Compound	Space group	System	Theory	Remark	Result	experiment
15R-zinc sulfide	-	-	GGA-PBEsol	-	formation energy -0.82 eV per atom	ZnS (phase not stated): formation enthalpy = -202.9 kJ/mol, or -1.051 eV/atom (298 K)
InGaAsP	Pmc21	(010) surface, 7.2 Å film	PW91	-	electron affinity 3.85 eV	-
CsK3Cl4	Pm-3m	K_Cs^{0} defect, pure-element reservoirs, 32-atom supercell	SevenNet-l3i5 (machine-learned potential)	-	formation energy -0.29 eV	-
TiAl5	P-62m	-	GGA-PBEsol	-	magnetic moment 0.25 μB per atom	-
1T-platinum diselenide	-	Se_i^{0} defect, 27-atom supercell at +1.6% equibiaxial strain parallel to (0001), Pt-rich growth conditions	PET-MAD-S 1.6 (machine-learned potential)	doubtful: it includes the strain energy of another functional's geometry	formation energy 4.15 eV	-
nickel subsulfide (Ni3S2)	R32	-	PET-OMat-S (machine-learned potential)	-	volume 13.4 Å³ per atom	volume = 13.50 Å³/atom (diffraction)
SnCdTe2	R-3m	(11-20) surface, film thickness 6.7 Å	MACE-MPA-0 (machine-learned potential)	-	surface energy 0.30 J/m²	-
BaCeO2F2	R3m	-	SevenNet-l3i5 (machine-learned potential)	without LO-TO splitting	highest zone-center phonon 585 cm⁻¹	-
Hf3MoN4	Pmn2_1	-	GGA-PBE	-	density of states within about 0.4 eV of the Fermi level 0.382 states/eV per atom	-
AlGa3N2P2	Pm	-	HSEsol	doubtful: it includes the strain energy of another functional's geometry	energy of mixing from Ga2NP and Al2NP in the Pmn21 structure -31.81 meV/atom	-
B2 ZrRu	Pm-3m	(110) surface, 9.1 Å film	GGA-PBE	-	work function 4.34 eV	-
h-TiAl2	-	(100) surface, film thickness 9.8 Å	r2SCAN+D3(BJ)-ATM	-	density of states within about 0.2 eV of the Fermi level 0.575 states/eV per atom	-
Ge3Si	P3m1	V_Ge^{0} defect (site 5 of 6), 32-site supercell	r2SCAN meta-GGA	-	calculated gap between filled and empty levels 0.000 eV	-
ε-Ag3Sn	-	(100) surface, film thickness 9.6 Å	r2SCAN+rVV10	-	density of states within about 0.2 eV of the Fermi level 0.266 states/eV per atom	-
MoSiC2	P6_3mc	(10-10) surface, film thickness 10.7 Å	GGA-PBEsol	-	surface energy 1.78 J/m²	-
Hf4ZrC5	C2/m	(110) surface, film thickness 9.3 Å	GGA-PBEsol	-	calculated band gap 0.00 eV	-
KLaMoO4	P4/nmm	Ga_Mo defect, 1 of 4 replaced	GGA-PBEsol	-	lattice constant a 3.915 Å; lattice constant c 13.16 Å; mean distance from the doped site to its 6 nearest neighbours 2.091 Å; change in volume per atom -0.624 %	-
In2SeS	P3m1	atomically thin sheet, thickness 1 layer	PBE+D3(BJ)	doubtful	electron affinity 4.56 eV	-
CdI2-type tin diselenide	-	atomically thin sheet, 2 ML	PBE+D3(BJ)	-	mean distance to the nearest neighbour 2.729 Å; height between the outermost atoms 9.191 Å; mean spacing of the layers 5.999 Å	-
Al2AsP	P3m1	Zn_Al defect (site 5 of 6), 1 of 18 replaced	PBE+D3(BJ)	-	calculated widest gap near the Fermi level 0.971 eV; calculated gap between filled and empty levels 0.000 eV	-
Hg3Se2Te	Imm2	(010) surface, film thickness 20.4 Å	PBE+D3(BJ)	-	work function 5.10 eV	-
CuAgI2	P-4m2	-	MACE-MPA-0 (machine-learned potential)	-	shear modulus (Hill average) 8.62 GPa; Young's modulus (Hill average) 23.73 GPa; highest zone-centre vibration of the computed cell 120.2 cm⁻¹	-
In2Sn	-	(001) film, about 7 Å thick ({110} on the underlying tetragonal axes), with Cd for the outermost In	revPBE	-	work function 4.01 eV	-
chromium disilicide (CrSi2)	I4/mmm	(110) surface, film thickness 13.1 Å	r2SCAN meta-GGA	doubtful: it includes the strain energy of another functional's geometry	surface energy 2.17 J/m²	-
selenium (Se)	C2	-	PBE+D3(BJ)	-	highest zone-centre vibration of the computed cell 220.0 cm⁻¹	-
corundum-type In2O3	R-3c	(0001) surface, 4.8 Å film	MACE-MPA-0 (machine-learned potential)	-	surface energy 1.15 J/m²	-
BaTaS3	P6_3/mmc	Nb_Ta defect, Nb doping level: 16.7%	GGA-PBEsol	doubtful	density of states within about 0.4 eV of the Fermi level 0.261 states/eV per atom	-
bronze-phase titanium dioxide	-	(001) surface, film thickness 12.4 Å	HSE06 hybrid DFT	-	ionization energy 7.92 eV	TiO2 (P42/mnm): ionisation energy = 7.57 eV (single crystal, (001) face, UPS work function plus XPS valence-band edge)
thallium bismuth sulfide (TlBiS2)	R-3m	S_Bi^{0} defect, pure-element reservoirs, 28-atom supercell	DFT-LDA	doubtful	formation energy 2.33 eV	-
YScNb2O8	P2	-	r2SCAN meta-GGA	doubtful: it includes the strain energy of another functional's geometry	formation energy -3.44 eV per atom	-
TiTaSi4	F222	(110) surface, film thickness 4.1 Å	GGA-PBEsol	-	surface energy 2.48 J/m²	-
CaMgGe	F-43m	-	GGA-PBE	-	bulk modulus 41 GPa	-